{"formula": "In2S3", "sg": "Cc", "xc": "CAM-B3LYP", "calculated band gap [eV]": 5.37, "expt.": "In2S3 (β, I41/amd): band gap 2.0 eV"}
{"formula": "MgLu2O4", "sg": "Cmce", "xc": "HSE06", "calculated smallest direct gap [eV]": 5.393}
{"formula": "Cs2LiBiCl6", "sg": "Fm-3m", "xc": "r²SCAN", "volume [Å³/atom]": 29.8}
{"formula": "ZrPd2CoSi4", "sg": "Pm", "xc": "MACE-MPA-0 (machine-learned potential)", "remark": "doubtful: it relaxed to a cell whose proportions differ from the given one's by over 8%", "bulk modulus [GPa]": 129}
{"formula": "BaMg2Au2", "sg": "I4/mmm", "xc": "PBEsol+U+SOC", "calculated band gap [eV]": 0.00}
{"formula": "Ti5Al2C3", "sg": "R-3m", "case": "+2% uniaxial strain along [11-20]", "xc": "HISS", "calculated band gap [eV]": 0.00}
{"formula": "B8P6SbAs", "sg": "Amm2", "case": "-2.4% uniaxial strain along [001]", "xc": "HSE06", "volume [Å³/atom]": 12.3}
{"formula": "Fe3B2", "sg": "P4/mbm", "case": "at 3 GPa", "xc": "PBEsol", "remark": "doubtful", "lattice constant c [Å]": 2.821}
{"formula": "Tl2PbBr4", "sg": "C2/m", "case": "ε_[100] = -1.2%, uniaxial", "xc": "PET-OMAD-S (machine-learned potential)", "energy relative to the unstrained cell [meV/atom]": 0.085, "uniaxial stress, positive in tension [GPa]": -0.057}
{"formula": "Ca3GeO", "sg": "Imma", "case": "ε_[010] = +1.5%, uniaxial", "xc": "r²SCAN50", "calculated band gap [eV]": 2.35, "expt.": "Ca3GeO (Imma): optical gap 0.8 eV (from a Tauc plot for a direct gap, at room temperature, by diffuse reflectance, on a pressed powder)"}
{"formula": "ε-Cu3Sn", "sg": "Pmmn", "xc": "PET-OMat-S (machine-learned potential)", "formation energy [eV/atom]": 0.00, "expt.": "formation enthalpy -32.8 kJ/mol (orthorhombic Cu3Ti type)"}
{"formula": "Y6O6TeS2", "sg": "P-31m", "case": "on the lattice of Sm6O6TeS2", "xc": "PBEsol", "hole mass (harmonic mean over directions) [m_e]": 0.687}
{"formula": "OsCoSn4", "sg": "I422", "xc": "optB86b-vdW", "volume [Å³/atom]": 19.0}
{"formula": "KYHfTiO6", "sg": "F-43m", "xc": "PBEsol", "volume [Å³/atom]": 12.4}
{"formula": "HfTi2PdNi3Sb4", "sg": "Pm", "xc": "MACE-MPA-0 (machine-learned potential)", "shear modulus (Hill average) [GPa]": 35.16, "Young's modulus (Hill average) [GPa]": 93.81, "Poisson's ratio (Hill average)": 0.334, "longitudinal speed of sound in a polycrystal [km/s]": 4.089, "transverse speed of sound in a polycrystal [km/s]": 2.041, "elastic Debye temperature [K]": 257.0}
{"formula": "B2 VRu", "sg": "Pm-3m", "xc": "PBEsol", "formation energy [eV/atom]": -0.22}
{"formula": "Ba2AuN", "sg": "R-3m", "xc": "PBEsol", "volume [Å³/atom]": 26.8}
{"formula": "ScHf4Tl5", "sg": "P4/mmm", "case": "on the lattice of ScTi4Tl5", "xc": "r²SCAN", "remark": "doubtful: the cells may be in different spin or electronic states, so their differences needn't come from the stated change", "density of states within about 0.2 eV of the Fermi level [states/eV per atom]": 0.605}
{"formula": "C4H6N4O3Se2", "sg": "P-1", "xc": "rVV10", "mean electron effective mass [m_e]": 2.52}
{"formula": "CsVAs2O7", "sg": "C2", "case": "+4.5% (010) biaxial strain, out-of-plane dimension fixed", "xc": "PBEsol", "largest spin moment on one atom [μB]": 1.385, "energy relative to the unstrained cell [meV/atom]": 14.31, "mean in-plane stress, positive in tension [GPa]": 2.676}
{"formula": "In7As3Bi4", "sg": "R3m", "xc": "r²SCAN", "formation energy [eV/atom]": -0.16}
{"formula": "FeCo4Ga5", "sg": "P4/mmm", "xc": "r²SCAN", "remark": "doubtful", "formation energy [eV/atom]": -0.17}
{"formula": "BiSe2", "sg": "P-1", "case": "external pressure of 4 GPa", "xc": "HSE06+D3(BJ)", "calculated smallest direct gap [eV]": 0.751}
{"formula": "BaCuPS4", "sg": "I-4", "xc": "PBEsol", "lowest optical phonon at the zone centre (negative if imaginary) [cm⁻¹]": 41.06}
{"formula": "VTi2Si2C5", "sg": "P3m1", "case": "on the lattice of NbTi2Si2C5", "xc": "HSE06", "net magnetic moment [μB/atom]": 0.10}
{"formula": "C4N5S3", "sg": "P-1", "case": "external pressure of 3 GPa", "xc": "rVV10", "volume [Å³/atom]": 12.2, "expt.": "C4N5S3 (P-1) at ambient pressure: volume 14.26 Å³/atom (293 K, diffraction)"}
{"formula": "Mg2PbZnS4", "sg": "P3m1", "xc": "PBEsol", "remark": "doubtful", "hole mass (harmonic mean over directions) [m_e]": 1.592}
{"formula": "NbMoRuCo", "sg": "F-43m", "case": "ε_[111] = +2.4%, uniaxial", "xc": "SevenNet-0 (machine-learned potential)", "energy relative to the unstrained cell [meV/atom]": 4.087, "uniaxial stress, positive in tension [GPa]": 3.682}
{"formula": "Ta2SnSe4", "sg": "Imm2", "case": "+3.6% (100) biaxial strain, out-of-plane dimension fixed", "xc": "SOGGA", "density of states within about 0.2 eV of the Fermi level [states/eV per atom]": 0.378}
{"formula": "Dy2S2Te", "sg": "I4/mmm", "xc": "PBEsol", "density of states within about 0.2 eV of the Fermi level [states/eV per atom]": 3.024, "spin polarisation near the Fermi level [%]": -86.67, "largest spin moment on one atom [μB]": 4.692}
{"formula": "NbMoAl6", "sg": "P4/mmm", "xc": "r²SCAN+rVV10", "density of states within about 0.2 eV of the Fermi level [states/eV per atom]": 0.414}
{"formula": "Hg2Zn5Se7", "sg": "I-4m2", "xc": "PBEsol", "remark": "doubtful: the gap is so narrow that the bands may be inverted", "hole mass (harmonic mean over directions) [m_e]": 0.096}